DFT results

EAM (force field) gives Ti3Co13 [P-6m2] a volume per atom of 12.2 Å^3/atom.
rVV10 predicts that C₄H₅BrN₂O [P-1, triclinic] has a volume per atom of 10.8 Å^3/atom. In experiments on it, the volume is 11.53 Å³/atom (293 K, diffraction).
GFN1-xTB (tight binding) gives CaF2-type nickel disilicide (-1.5% equibiaxial strain in (001)) a volume per atom of 15.0 Å^3/atom. Experiment gives unstrained NiSi2 (Fm-3m) a volume of 13.17 Å³/atom (diffraction).
r2SCAN meta-GGA predicts that Li2CdSiTe4 [I-42m] (-0.75% uniaxial strain along [001]) has a volume per atom of 30.5 Å^3/atom.
DFT (PBEsol) predicts that Sc₆Zn₆SnPb₂ [C2/m, monoclinic] (under 3 GPa pressure) has a volume per atom of 18.3 Å^3/atom.
DFT (PBEsol) predicts that Cu₉In₂Ge [P4/mmm, tetragonal] has a volume per atom of 13.1 Å^3/atom.
DFT (PBEsol) gives MnZnGa₄O₈ [F-43m, cubic] (+2% equibiaxial strain in (111)) a volume per atom of 10.8 Å^3/atom.
HSEsol predicts that Sc₂SbS [Pmmn, orthorhombic] has a volume per atom of 21.1 Å^3/atom.
PET-OMAD-S (machine-learned potential) gives HfTiNbSn [P4mm, tetragonal] (+0.8% equibiaxial strain in (001)) a volume per atom of 19.2 Å^3/atom.
r2SCAN meta-GGA predicts that NiAgCu₅ [R3m, rhombohedral] has a volume per atom of 12.2 Å^3/atom.
PET-OMAD-S (machine-learned potential) predicts that pyrochlore lanthanum stannate (+3% uniaxial strain parallel to [110]) has a volume per atom of 14.2 Å^3/atom.
PET-OMat-S (machine-learned potential) predicts that L12 TiCo₃ has a volume per atom of 11.4 Å^3/atom. Experimentally, it has a volume of 11.38 Å³/atom (diffraction).
DFT (PBEsol) predicts that Mn₃Fe₃Co₂Ni₂ [P4mm, tetragonal] (remark: doubtful) has a volume per atom of 10.4 Å^3/atom.
r²SCAN+rVV10 predicts that La₃S₄ [R-3m, rhombohedral] has a volume per atom of 28.3 Å^3/atom. As measured, La3S4 (I-43d) has a volume of 23.76 Å³/atom (diffraction).
MACE-MPA-0 (machine-learned potential) gives K₂SrO₂ [P-3m1, trigonal] a volume per atom of 24.9 Å^3/atom.
r2SCAN meta-GGA gives SnHgS2 [P3m1] (at 2 GPa) a volume per atom of 28.6 Å^3/atom.
SCAN+rVV10 gives WSSe [R3m, rhombohedral] a volume per atom of 19.3 Å^3/atom.
PET-OMAD-S (machine-learned potential) gives MgAg₂TeSe₄ [Cmmm, orthorhombic] a volume per atom of 21.6 Å^3/atom.
MACE-MPA-0 (machine-learned potential) gives Sn₅STe₄ [Imm2, orthorhombic] a volume per atom of 31.6 Å^3/atom.
r2SCAN meta-GGA predicts that SnSiO₄ [R3m, rhombohedral] (remark: doubtful: the cells may differ in a second way, such as a distortion that only some of them made, so their differences needn't come from the stated change) has a volume per atom of 18.4 Å^3/atom.
vdW-DF-cx gives GeBi2S2Te2 [Imm2] (at 4 GPa) a volume per atom of 27.6 Å^3/atom.
MACE-MPA-0+D3(BJ) (machine-learned potential) predicts that SiNH₆F [R3m, rhombohedral] has a volume per atom of 10.1 Å^3/atom.
r2SCAN meta-GGA predicts that Pd₂Ni₂GeTi [P4mm, tetragonal] has a volume per atom of 13.9 Å^3/atom.
r²SCAN+D3(BJ) gives Po₃Bi₂ [R-3m, rhombohedral] a volume per atom of 36.7 Å^3/atom.